First-principles data

Crystal & Space group & Case & experiment & Theory & Remark & Result \\
\hline
hexagonal MnB2 & P6/mmm & +2.25% (0001) biaxial strain & unstrained MnB2 (P6/mmm): ordered moment 2.6 μB (powder, for Mn, neutron diffraction) & DFT (LDA) & - & electronic density of states near the Fermi level (within about 0.4 eV) 0.301 states/eV per atom; largest atomic spin magnetic moment 2.005 Bohr magnetons \\
monoclinic AlB6N4As3 & Cm & constrained to the AlB6N4P3 lattice & - & DFT-PBEsol & - & electronic density of states near the Fermi level (within about 0.4 eV) 0.092 states/eV per atom \\
orthorhombic AgSi4 & Fmmm & - & - & DFT (LDA) & - & electronic density of states near the Fermi level (within about 0.4 eV) 0.333 states/eV per atom \\
rhombohedral Re3O4 & R-3m & at p = 9 GPa & - & DFT-PBE & - & electronic density of states near the Fermi level (within about 0.4 eV) 0.429 states/eV per atom \\
orthorhombic Sn2WMoS8 & Pmm2 & -4.5% (100) biaxial strain & - & rVV10 & - & electronic density of states near the Fermi level (within about 0.4 eV) 0.342 states/eV per atom; strain-induced change in total energy 26.52 meV per atom; direction-averaged in-plane stress σip (positive for tension) -4.942 GPa \\
TiMn4Al8 & I4/mmm & +4.5% shear strain between [110] and [001] & - & DFT (LDA) & - & electronic density of states near the Fermi level (within about 0.4 eV) 0.756 states/eV per atom \\
rhombohedral IrCo & R-3m & - & - & revPBE & - & electronic density of states near the Fermi level (within about 0.4 eV) 1.296 states/eV per atom; largest atomic spin magnetic moment 1.690 Bohr magnetons \\
orthorhombic Ni3GeSi2 & Pmm2 & -1% (001) biaxial strain & - & DFT-PBE & - & electronic density of states near the Fermi level (within about 0.4 eV) 0.304 states/eV per atom; strain-induced change in total energy 2.322 meV per atom; direction-averaged in-plane stress σip (positive for tension) -2.951 GPa \\
trigonal SnSi2CGe2 & P3m1 & at p = 10 GPa & - & DFT-PBEsol & - & electronic density of states near the Fermi level (within about 0.4 eV) 0.214 states/eV per atom \\
hexagonal YAg2Al3 & P6/mmm & - & - & LDA (VWN) & - & electronic density of states near the Fermi level (within about 0.4 eV) 0.403 states/eV per atom \\
monoclinic Hf2TiVO8 & C2/m & biaxially strained by -2.4% in the (001) plane, cell otherwise fixed & - & DFT-PBEsol & doubtful & electronic density of states near the Fermi level (within about 0.4 eV) 0.271 states/eV per atom; spin polarization P close to the Fermi level 96.05 % \\
monoclinic Hf5ZrN6 & P2/m & +1% uniaxial deformation along [010], cell otherwise fixed & - & DFT (LDA) & - & electronic density of states near the Fermi level (within about 0.4 eV) 0.297 states/eV per atom \\
spinel LiTi2S4 & - & - & - & TPSS & doubtful & electronic density of states near the Fermi level (within about 0.4 eV) 0.485 states/eV per atom \\
tetragonal AuAlS2 & P4/mmm & +1% (010) biaxial strain & - & DFT (LDA) & - & electronic density of states near the Fermi level (within about 0.4 eV) 0.332 states/eV per atom \\
cubic Ir3Ge7 & Im-3m & uniaxial strain ∥ [001]: -1% & - & DFT-r2SCAN & - & electronic density of states near the Fermi level (within about 0.4 eV) 0.159 states/eV per atom; strain-induced change in total energy 1.332 meV per atom; axial stress under uniaxial loading (tensile positive) -2.497 GPa \\
tetragonal Ti5Si3 & I4/mcm & - & - & rev-vdW-DF2 & - & electronic density of states near the Fermi level (within about 0.4 eV) 1.034 states/eV per atom \\
orthorhombic V6O7F5 & Amm2 & Amm2 ordered phase, 60% dissimilar pairs & - & DFT-PBEsol & - & electronic density of states near the Fermi level (within about 0.4 eV) 0.516 states/eV per atom; spin polarization P close to the Fermi level 94.39 %; largest atomic spin magnetic moment 1.567 Bohr magnetons; energy difference ΔE with respect to the Amm2 arrangement having 62% dissimilar-atom pairs 0.000 meV per atom \\
In5AlN3As3 & Cm & +0.75% uniaxial strain along [010] & - & DFT-PBE & - & electronic density of states near the Fermi level (within about 0.4 eV) 0.064 states/eV per atom; strain-induced change in total energy 0.263 meV per atom; axial stress under uniaxial loading (tensile positive) 0.652 GPa \\
Hf5Nb3C8 & P4/mmm & -0.75% biaxial strain in the (100) plane & - & DFT-PBEsol & - & electronic density of states near the Fermi level (within about 0.4 eV) 0.246 states/eV per atom; strain-induced change in total energy 2.602 meV per atom; direction-averaged in-plane stress σip (positive for tension) -4.630 GPa \\
monoclinic Ru6CoNiSi4 & Pm & - & - & DFT-r2SCAN & - & electronic density of states near the Fermi level (within about 0.4 eV) 0.828 states/eV per atom \\
cubic Ti2AlO4 & Fd-3m & - & - & DFT-PBEsol & - & electronic density of states near the Fermi level (within about 0.4 eV) 0.488 states/eV per atom \\
orthorhombic TaNbW2O8 & Cmm2 & -2% (010) biaxial strain & - & DFT-r2SCAN & - & electronic density of states near the Fermi level (within about 0.4 eV) 0.324 states/eV per atom; strain-induced change in total energy 21.18 meV per atom; direction-averaged in-plane stress σip (positive for tension) -15.04 GPa \\
Ti2NbVO8 & Cmm2 & +3.6% uniaxial strain along [010], other dimensions held & - & DFT-PBE & doubtful: the average over energy may be far from the value at the Fermi level itself, and can even change the other way & electronic density of states near the Fermi level (within about 0.4 eV) 0.345 states/eV per atom; spin polarization P close to the Fermi level 86.72 % \\
monoclinic Ti6CN5 & P2/m & +2.4% (001) biaxial strain & - & DFT-PBE & - & electronic density of states near the Fermi level (within about 0.4 eV) 0.391 states/eV per atom \\
W2MoReS8 & P-6m2 & +4.5% shear strain between [1-100] and [11-20] & - & rev-vdW-DF2 & - & electronic density of states near the Fermi level (within about 0.4 eV) 0.296 states/eV per atom; strain-induced change in total energy 8.168 meV per atom; σ_shear 3.196 GPa \\
trigonal Al3B5N8 & P3m1 & - & - & PBE+D3(BJ) & - & electronic density of states near the Fermi level (within about 0.4 eV) 0.168 states/eV per atom \\
orthorhombic Ga4NPAs2 & Amm2 & - & - & PW91 & doubtful & electronic density of states near the Fermi level (within about 0.4 eV) 0.102 states/eV per atom \\
VW2NbS8 & Pmm2 & - & - & r²SCAN+D3(BJ)-ATM & - & electronic density of states near the Fermi level (within about 0.4 eV) 0.173 states/eV per atom; spin polarization P close to the Fermi level -33.87 %; largest atomic spin magnetic moment 1.037 Bohr magnetons \\
orthorhombic Mo2VN3 & Cmc2_1 & - & - & DFT-PBE & - & electronic density of states near the Fermi level (within about 0.4 eV) 0.472 states/eV per atom \\
trigonal MgCo6Si4Ge2 & P3m1 & - & - & DFT-PBEsol & - & electronic density of states near the Fermi level (within about 0.4 eV) 0.506 states/eV per atom \\
orthorhombic PdNi2 & Immm & FM spin arrangement & - & WC & - & electronic density of states near the Fermi level (within about 0.4 eV) 1.535 states/eV per atom; spin polarization P close to the Fermi level -64.77 %; largest atomic spin magnetic moment 0.767 Bohr magnetons \\
monoclinic ordered W0.5Mo0.5Te2 & Pm & +1% (001) biaxial strain & - & DFT (LDA) & - & electronic density of states near the Fermi level (within about 0.4 eV) 0.348 states/eV per atom \\